Calculated properties

compound & space group & system & method & remark & average volume per atom [Å3/atom] & experiment \\
\hline
HfZrNb2O8 & Pmm2 & - & SevenNet-l3i5 (machine-learned potential) & - & 10.9 & - \\
rock-salt ScN & Fm-3m & - & AM05 & - & 11.2 & volume = 11.39 Å³/atom (diffraction) \\
Ag3Cu3Sn2 & Pm & - & LDA & - & 15.7 & - \\
Ga3P2Sb & I-4m2 & - & GGA-PBEsol & - & 22.7 & - \\
Cs2MoCl3Br3 & R3m & - & PET-OMat-S (machine-learned potential) & - & 35.7 & - \\
Mg4Fe6O13 & Fmm2 & - & PBE+U & - & 14.1 & - \\
SnBiSbSe4 & R3m & uniaxial strain ε = -2% along [0001] & GGA-PBEsol & - & 25.8 & - \\
Ti2TaNbRu4 & P4/mmm & +0.8% biaxial strain in the (001) plane & GGA-PBE & - & 15.4 & - \\
CoH & Fm-3m & - & GGA-PBEsol & - & 6.1 & - \\
TiWO5 & I4mm & 6 GPa & PET-OMAD-S (machine-learned potential) & - & 16.6 & - \\
Na3Li3NiO4 & P63mc & - & PBE+U & - & 11.9 & - \\
CuZn2O3 & P3m1 & P3m1 order with 33% unlike pairs & GGA-PBE & - & 12.2 & - \\
NbTiS4 & P-6m2 & - & LDA & - & 17.9 & - \\
TaTi3Si4 & Pmmm & -0.8% biaxial strain parallel to (001) & LDA & - & 14.1 & - \\
alpha-Ti & - & -1.6% biaxial strain parallel to (0001) & EAM (force field) & - & 17.5 & unstrained Ti (P63/mmc): volume = 17.66 Å³/atom (diffraction) \\
L12 YPd3 & - & - & PET-OMat-S (machine-learned potential) & - & 17.6 & volume = 16.74 Å³/atom (diffraction) \\
Cd6S3Se2Te & Cm & uniaxial strain ε = +1% along [100] & Stillinger-Weber (force field) & - & 27.3 & - \\
GaB4P4As & R3m & - & GGA-PBEsol & - & 13.4 & - \\
Ni & Fm-3m & - & GGA-PBEsol & - & 10.4 & volume = 10.94 Å³/atom (293 K, diffraction) \\
CaF2 & Fm-3m & - & GGA-PBEsol & - & 13.2 & volume = 13.59 Å³/atom (diffraction) \\
PbSi3CGe3 & R3m & - & MACE-MPA-0 (machine-learned potential) & doubtful: it relaxed to a cell whose proportions differ from the given one's by over 8% & 20.2 & - \\
In2GaAlN4 & P3m1 & uniaxial strain ε = -2.4% along [0001] & GFN1-xTB (tight binding) & - & 14.7 & - \\
Cd5SeTe4 & I-4 & +4.5% uniaxial strain along [110] & bond-order (force field) & - & 33.2 & - \\
HfTiN & Pmn21 & - & GGA-PBEsol & - & 13.5 & - \\